| compound | symmetry | case | expt. | method | remark | result |
|---|---|---|---|---|---|---|
| AcCuTeO6 | P312 | - | - | HISS | - | calculated maximum gap around the Fermi energy 3.313 eV; calculated gap between the highest occupied and lowest unoccupied levels 3.313 eV; maximum local spin moment 1.150 μB |
| Br1 I2 Ti1 | Amm2 | - | - | HSE06+D3(BJ) | - | calculated maximum gap around the Fermi energy 1.547 eV; calculated gap between the highest occupied and lowest unoccupied levels 1.547 eV |
| vanadium pentoxide | Cc | neutral oxygen-site vacancy (site 4 of 5), 28-atom cell | undoped V2O5 (layered bulk V2O5, Pmmn): optical gap 2.35 eV (optical measurement from earlier literature) | HSE06 | - | calculated maximum gap around the Fermi energy 1.572 eV; calculated gap between the highest occupied and lowest unoccupied levels 0.981 eV; total magnetic moment per cell 2 μB; maximum local spin moment 0.944 μB |
| KHgC3N3S3 | P21/m | Si substituting for N (site 3 of 3), 16.7% Si | - | r2SCAN | - | calculated maximum gap around the Fermi energy 0.262 eV; calculated gap between the highest occupied and lowest unoccupied levels 0.000 eV |
| corundum-type gallium oxide | - | substitutional mercury on the gallium site, 1 in 16 | undoped Ga2O3 (α, corundum, R-3c): band gap 5.1 eV | r2SCAN | - | calculated maximum gap around the Fermi energy 2.284 eV; calculated gap between the highest occupied and lowest unoccupied levels 0.000 eV |
| CdZnSeTe | R3m | neutral Cd interstitial, 28-atom cell | - | PBEsol | - | calculated maximum gap around the Fermi energy 0.714 eV; calculated gap between the highest occupied and lowest unoccupied levels 0.714 eV |
| Al1 Ga3 Se3 Te1 | P3m1 | - | - | HSE06+D3(BJ) | - | calculated maximum gap around the Fermi energy 1.401 eV; calculated gap between the highest occupied and lowest unoccupied levels 1.401 eV |
| As1 In6 N5 | Cm | neutral nitrogen-site vacancy (site 2 of 3), 36-atom cell | - | HSE06 | - | calculated maximum gap around the Fermi energy 0.688 eV; calculated gap between the highest occupied and lowest unoccupied levels 0.000 eV |
| LiNbO3-type zinc metagermanate | - | substitutional rhenium on the germanium site, 1 in 8 | - | HSE06 | doubtful | calculated maximum gap around the Fermi energy 1.970 eV |
| S8 Se2 Sn5 | P-3m1 | substitutional germanium on the tin site (site 1 of 3), 1 in 15 | undoped SnS1.6Se0.4 (alloy, P-3m1): band gap 1.9 eV (300 K, piezoreflectance) | B1WC | - | calculated maximum gap around the Fermi energy 1.440 eV; calculated gap between the highest occupied and lowest unoccupied levels 1.440 eV |
| orthorhombic MgSiN2 | Pna21 | Y substituting for Mg, 1 in 8 | undoped MgSiN2 (Pna21): band gap 5.6 eV (X-ray emission and absorption) | TPSSh | - | calculated maximum gap around the Fermi energy 3.997 eV; calculated gap between the highest occupied and lowest unoccupied levels 0.000 eV; total magnetic moment per cell 0.999 μB; maximum local spin moment 0.397 μB |
| As1 In1 Se1 Zn1 | R3m | - | - | r2SCAN+D4 | - | calculated maximum gap around the Fermi energy 0.651 eV; calculated gap between the highest occupied and lowest unoccupied levels 0.651 eV |
| defect chalcopyrite manganese gallium selenide | - | - | band gap 2.67 eV (defective chalcopyrite, single crystal, 0 K, temperature-dependent optical absorption), ordered moment 4.8 μB (for Mn, neutron powder diffraction at 4.2 and 3 K) | DSH | - | calculated maximum gap around the Fermi energy 2.750 eV; calculated gap between the highest occupied and lowest unoccupied levels 2.750 eV; maximum local spin moment 4.656 μB |
| Sc4GaAl3N8 (scandium gallium aluminum nitride) | Cm | substitutional silicon on the nitrogen site (site 6 of 8), 1 in 24 | - | DD-r2SCANH | - | calculated maximum gap around the Fermi energy 1.364 eV; calculated gap between the highest occupied and lowest unoccupied levels 1.364 eV; total magnetic moment per cell 1 μB; maximum local spin moment 0.102 μB |
| Ag3 F12 Sb1 | P-1 | - | - | r2SCAN+D3(BJ) | - | calculated maximum gap around the Fermi energy 1.882 eV; calculated gap between the highest occupied and lowest unoccupied levels 0.000 eV |
| Mo1 Se3 Te5 W3 | Cm | - | - | optB88-vdW | - | calculated maximum gap around the Fermi energy 0.770 eV; calculated gap between the highest occupied and lowest unoccupied levels 0.770 eV |
| Hg3 Se2 Te3 Zn2 | Cm | neutral zinc-site vacancy (next to 2 Se and 2 Te), 30-atom cell | - | HSE06 | - | calculated maximum gap around the Fermi energy 0.700 eV; calculated gap between the highest occupied and lowest unoccupied levels 0.000 eV |
| B1 Ca3 O3 P1 | P63/mmc | substitutional aluminum on the boron site, 1 in 6 | - | HSE06 | - | calculated maximum gap around the Fermi energy 2.904 eV; calculated gap between the highest occupied and lowest unoccupied levels 2.904 eV |
| Al3 In1 P2 Sb2 | P3m1 | - | - | HSE06 | - | calculated maximum gap around the Fermi energy 0.988 eV; calculated gap between the highest occupied and lowest unoccupied levels 0.988 eV |
| Al2 As3 In4 P3 | R3 | neutral phosphorus-site vacancy, 24-atom cell | - | HSE06 | - | calculated maximum gap around the Fermi energy 0.213 eV; calculated gap between the highest occupied and lowest unoccupied levels 0.000 eV |
| In2GaN3 (indium gallium nitride) | P31m | neutral nitrogen-site vacancy (next to 1 Ga and 3 In), 36-atom cell | - | TPSS | - | calculated maximum gap around the Fermi energy 1.083 eV; calculated gap between the highest occupied and lowest unoccupied levels 0.000 eV |
| Al3BN2P2 | P-4m2 | - | - | AM05 | - | calculated maximum gap around the Fermi energy 0.245 eV; calculated gap between the highest occupied and lowest unoccupied levels 0.245 eV |
| chalcopyrite CuBS2 | - | substitutional silver on the copper site, 1 in 10 | undoped CuBS2 (I-42d): band gap 3.61 eV (powder, UV-Vis diffuse reflectance) | HSE06 | - | calculated maximum gap around the Fermi energy 2.776 eV; calculated gap between the highest occupied and lowest unoccupied levels 2.776 eV |
| BaCaCdSb2 | Cmc21 | neutral Sb-on-Cd antisite, 30-atom cell | - | HSE06 | doubtful: a hybrid seldom loses a moment, so this one has probably kept a false state from its start | calculated maximum gap around the Fermi energy 0.484 eV; calculated gap between the highest occupied and lowest unoccupied levels 0.000 eV; total magnetic moment per cell 0.000 μB; maximum local spin moment 0.000 μB |
| Li2HgSnTe4 (lithium mercury tin telluride) | I-42m | substitutional lead on the tin site, 1 in 4 | - | DD-RSH-CAM | - | calculated maximum gap around the Fermi energy 0.943 eV; calculated gap between the highest occupied and lowest unoccupied levels 0.943 eV |
| Na2BeS2 | C2/c | P substituting for S, 1 in 12 | - | HSE06 | - | calculated maximum gap around the Fermi energy 2.428 eV; calculated gap between the highest occupied and lowest unoccupied levels 1.593 eV; total magnetic moment per cell 1 μB; maximum local spin moment 0.330 μB |
| As2 Rb2 S1 Se3 | P1 | substitutional germanium on the arsenic site (site 1 of 2), 1 in 8 | - | HSE06 | - | calculated maximum gap around the Fermi energy 1.125 eV; calculated gap between the highest occupied and lowest unoccupied levels 1.125 eV; total magnetic moment per cell 1 μB; maximum local spin moment 0.189 μB |
| Cd3SSe2 | P3m1 | In substituting for Cd (site 3 of 6), 1 in 18 | - | HSE06 | - | calculated maximum gap around the Fermi energy 1.046 eV; calculated gap between the highest occupied and lowest unoccupied levels 0.000 eV |
| La2MoO6 | I41/acd | Ni substituting for Mo, 1 in 4 | La2MoO6 (I41/acd): optical gap 3.65 eV (at an unstated temperature, by reflection spectroscopy, on a powder) | r2SCAN | - | calculated maximum gap around the Fermi energy 2.099 eV; calculated gap between the highest occupied and lowest unoccupied levels 0.437 eV |
| Cd7 Hg1 S4 Se4 | P1 | neutral selenium-site vacancy (site 2 of 4), 32-atom cell | - | evGW0@r2SCAN | - | calculated maximum gap around the Fermi energy 1.943 eV; calculated gap between the highest occupied and lowest unoccupied levels 1.943 eV |
| Cu1 Se1 Sr1 Te2 Y1 | Cmcm | - | - | HSE06 | - | calculated maximum gap around the Fermi energy 1.351 eV; calculated gap between the highest occupied and lowest unoccupied levels 1.351 eV |
| Sn3Sb4 (tin antimonide) | P-43m | - | - | HSE06 | - | calculated maximum gap around the Fermi energy 0.426 eV; calculated gap between the highest occupied and lowest unoccupied levels 0.426 eV |